First-principles data

Crystal, Space group, Case, experiment, Functional, Remark, Result
TaPt₉Ga₂, P4/mmm, "neutral nitrogen interstitial, simulation box of 24 atoms", -, DFT (r2SCAN), -, maximum host-atom displacement Δr_max 0.183 angstrom
Cs2NaBiCl6, Fm-3m, "Se substituting for Cl, 1 in 18", undoped Cs2NaBiCl6 (Fm-3m): optical gap = 3.42 eV (UV-vis absorption), HISS, -, calculated largest gap near EF 3.496 eV; net spin magnetization integrated over the cell 1 Bohr magnetons; max. atomic spin moment ms 0.762 Bohr magnetons
Bi₃S₄, R3̄m, "iodine on the sulfur site (3-fold site), 1 out of 16", -, r²SCAN+D3(BJ), -, electronic DOS in a window of about ±0.4 eV centered on the Fermi energy 0.360 states/eV per atom
Cu₃Sn, P6₃/mmc, "rhenium on the copper site, 1 out of 18", -, MACE-MPA-0 (machine-learned potential), -, ΔE_sub 1.4 eV
PbO₂, Pnma, "(001) surface plane, film 8.5 angstroms in thickness", -, DFT (r2SCAN), "doubtful: the cells may differ in a second way, such as a distortion that only some of them made, so their differences needn't come from the stated change", electron affinity 7.6 eV
MnRh₂In, P4/mmm, "neutral manganese on the indium site, 32-atom simulation cell, -1% equibiaxial strain parallel to (001)", -, DFT (r2SCAN), -, electronic DOS in a window of about ±0.4 eV centered on the Fermi energy 0.628 states/eV per atom; spin polarisation near the Fermi level 55.04 %; net spin magnetization integrated over the cell 41.32 Bohr magnetons; max. atomic spin moment ms 4.102 Bohr magnetons
Ag2In2SeTe3, C2, "Bi substituting for Te (site 1 of 2), 1 in 12", -, BEEF-vdW, -, net spin magnetization integrated over the cell 1 Bohr magnetons; max. atomic spin moment ms 0.253 Bohr magnetons
LiCl, -, "(110) film, about 12 Å thick", -, DFT-PBEsol, -, electron affinity 2.0 eV
Mg₃ZnSn₂O₈, Imm2, "neutral oxygen vacancy (next to 3 Mg and 1 Sn), simulation box of 28 atoms", -, r²SCAN+D3(BJ)-ATM, -, calculated largest gap near EF 1.919 eV; calculated E_LUMO − E_HOMO 1.919 eV
Zr₃TaSe₈, C2/m, -, -, rVV10, -, electronic DOS in a window of about ±0.4 eV centered on the Fermi energy 0.342 states/eV per atom
YbRh₂, Fd3̄m, "silver on the rhodium site, 1 out of 16", -, DFT-PBEsol, -, unit-cell parameter a 7.433 angstrom; mean distance between the dopant and its 6 nearest neighbours 2.675 angstrom; ΔV/V (per-atom volumes) 1.017 %
K2PbZrSe4, P2/m, "neutral K-on-Zr antisite, 32-atom cell", -, DFT (r2SCAN), -, average nearest-neighbor outward relaxation at the defect site 0.411 angstrom; maximum host-atom displacement Δr_max 0.456 angstrom
Zr₂TiZn₃, P4/mmm, "(101) surface plane, film 9.2 angstroms in thickness", -, DFT-PBEsol, -, E_vac − EF 3.9 eV
Pd₅HgAs, P4/mmm, "neutral boron interstitial, pure-element reservoirs, 28-atom supercell", -, hybrid DFT (HSE06), doubtful: it includes the strain energy of another functional's geometry, formation enthalpy 0.4 eV
La₃RhIn₃Sn₂, P31m, "neutral tin vacancy, simulation box of 27 atoms", -, GAM, -, electronic DOS in a window of about ±0.4 eV centered on the Fermi energy 0.716 states/eV per atom
Zr₆AlGaSe₂, Amm2, -, -, r²SCAN+SOC, -, electronic DOS in a window of about ±0.4 eV centered on the Fermi energy 0.585 states/eV per atom; enthalpy of mixing ΔH_mix from the Cmcm end members Zr₃AlSe and Zr₃GaSe 0.775 meV/atom